With r2SCAN, we obtain for the lanthanum manganese palladium phosphide La2MnPd3P4 (P-4m2) (remark: not the ground state) a N(E) within ~0.2 eV of E_F of 0.290 states/eV per atom, a spin polarisation near the Fermi level of 5.75 %, a G_VRH of 47.47 GPa, an E_Hill of 125.0 GPa, a C11 of 179.3 GPa and a C12 of 81.67 GPa. Calculations on Ta2Co (I4/mcm) (+3% uniaxial strain along [110]) with PBEsol (remark: doubtful: the average over energy may be far from the value at the Fermi level itself, and can even change the other way) yield a N(E) within ~0.2 eV of E_F of 0.846 states/eV per atom. Calculations on the niobium tungsten selenide NbW3Se8 (Pmm2) with r2SCAN yield a N(E) within ~0.4 eV of E_F of 0.258 states/eV per atom. With PBEsol, we obtain for the uranium gold silicide UAu2Si2 (I4/mmm) a ρ_calc of 12.85 g/cc, a mean distance to the closest neighbouring atom of 2.550 Å, a lattice parameter a of 4.136 Å, a cell length c of 10.39 Å and an average nearest-neighbor distance at the 4-coordinate Au site of 2.533 Å. When UAu2Si2 (I4/mmm) is measured, a = 4.2, c = 10.26 Å (tetragonal ThCr2Si2 type, single crystal, 30 K, single-crystal neutron diffraction).